Calculated properties

| Crystal | Space group | System | Method | Theoretical band gap [eV] | measured |
|---|---|---|---|---|---|
| α-germanium telluride | - | (11-20) surface plane, 10.6 Å thick film | LDA | 0.53 | bulk GeTe (R3m): optical gap = 0.8 eV (crystalline, approximate absorption edge, probably Burstein-shifted above the true gap) |
| NaLaHfZrO6 | Cm | - | PBE | 3.92 | - |
| Sc3AlN4 | Pmmm | - | HSE06 | 1.20 | - |
| CdIn4As4S | R3m | (11-20) surface plane, 8.7 Å thick film | HSE06 | 1.46 | - |
| MgZnSe2 | P3m1 | (11-20) surface plane, 6.2 Å thick film | PW91 | 2.45 | - |
| GeTiN2O | P21 | - | HSEsol | 3.88 | - |
| Ca2HgSn | I4/mmm | - | HSE06@PBE | 0.28 | - |
| anatase-type ZrO2 | I41/amd | (110) surface, 5.7 Å film | HSE06@PBE | 5.82 | bulk ZrO2 (phase not stated): band gap = 5.8 eV (indirect) |
| ScNbS4 | P2/m | two-dimensional structure, number of layers: 3 | optB88-vdW | 0.00 | - |
| orthorhombic platinum silicide | - | (010) surface plane, 5.5 Å thick film | r2SCAN+SOC | 0.00 | bulk PtSi (B31, Pnma): band gap = 0 eV (a metal, no gap) |
| PbGeS2 | - | two-dimensional structure | LDA | 1.29 | - |
| SnSSe | P3m1 | sheet, 4 layers | LDA | 0.53 | SnSSe (alloy, P-3m1): band gap = 1.59 eV (nanostructure, diffuse reflectance) |
| rhombohedral molybdenum disulfide | - | - | optB86b-vdW | 0.75 | - |
| tin dioxide (SnO2) | P3221 | (0001) surface plane, 6.4 Å thick film | SCAN | 1.72 | bulk SnO2 (phase not stated): band gap = 3.5 eV (before swift heavy ion irradiation) |
| Cs2SrPbF6 | Fm-3m | - | PBE0@PBE | 7.01 | - |
| MgZn3O4 | Cm | (010) surface plane, 8.1 Å thick film | r2SCAN | 2.17 | Mg0.25Zn0.75O (alloy, wurtzite, P63mc): band gap = 3.8 eV (film, 300 K, optical absorption) |